First-principles data

formula & space group & system & method & heat of formation [eV atom⁻¹] & experiment \\
\hline
Ca₄V₂O₉ & P1̄, No. 2 & - & r²SCAN+U & -3.01 & - \\
Ni₈SiSe₁₅ & Cm, No. 8 & - & DFT (r2SCAN) & -0.30 & - \\
Ca₆Sc₂O₉ & P3̄m1, No. 164 & - & DFT (r2SCAN) & -3.37 & - \\
CaY2HfSe6 & C2/m & - & r²SCAN+rVV10 & -2.01 & - \\
Be₃InBP₄ & P4̄3m, No. 215 & - & DFT (r2SCAN) & -0.01 & - \\
NaAgMgGeO₄ & Pc, No. 7 & - & DFT (r2SCAN) & -1.85 & - \\
hexagonal BaTiO₃ & - & - & hybrid DFT (HSE06) & -3.22 & BaTiO3 (P4mm): formation enthalpy -1647 kJ/mol (298 K) \\
LuAgSe₂ & Pnma, No. 62 & - & hybrid DFT (HSE06) & -1.36 & - \\
Pb₂ScZr₄N₄ & P3̄m1, No. 164 & spin polarisation off & DFT (r2SCAN) & -1.49 & - \\
VO2F & Pcca & - & r²SCAN+rVV10 & -2.65 & - \\
Cr₄Si₂O₉F₂ & P321, No. 150 & - & r²SCAN+U+rVV10 & -2.69 & - \\
Bi₂O₂SeCl & P4/nmm, No. 129 & - & r²SCAN+rVV10 & -1.09 & - \\
Ti2TaAl9 & I4/mmm & - & DFT (r2SCAN) & -0.42 & - \\
Ni₉Cu₃Zn₄N₄ & Pm3̄m, No. 221 & - & DFT (r2SCAN) & -0.08 & - \\
Ba₄Nb₉HO₁₆ & P4/nmm, No. 129 & - & DFT (r2SCAN) & -2.68 & - \\
Hf2Zr2TiC3N2 & Cm & - & DFT (r2SCAN) & -1.42 & - \\
Ag₂MgGeSe₄ & P4̄2m, No. 111 & - & r²SCAN+rVV10 & -0.49 & - \\
TaCoIr₂ & P4/mmm, No. 123 & - & DFT (r2SCAN) & -0.54 & - \\
CsNb₂O₄ & P4/mmm, No. 123 & - & DFT (r2SCAN) & -2.44 & - \\
L12 LaPb3 & Pm-3m & - & DFT (r2SCAN) & -0.55 & formation enthalpy -229.3 kJ/mol (300 K, direct isoperibol calorimetry) \\
Ge₄As₂Te₇ & R3̄m, No. 166 & - & r²SCAN+rVV10 & -0.01 & - \\
Ti₂Sn₃TaSe₃S₃ & P6₃, No. 173 & - & r²SCAN+rVV10 & -0.93 & - \\
AlPO4-31 & R-3 & - & hybrid DFT (HSE06) & -2.78 & AlPO4 (hexagonal, P3121): formation enthalpy -1734 kJ/mol (298.15 K) \\
ScB₂ & I4₁/amd, No. 141 & - & DFT (r2SCAN) & -0.78 & ScB2 (AlB2 type, P6/mmm): formation enthalpy -307 kJ/mol (solution calorimetry) \\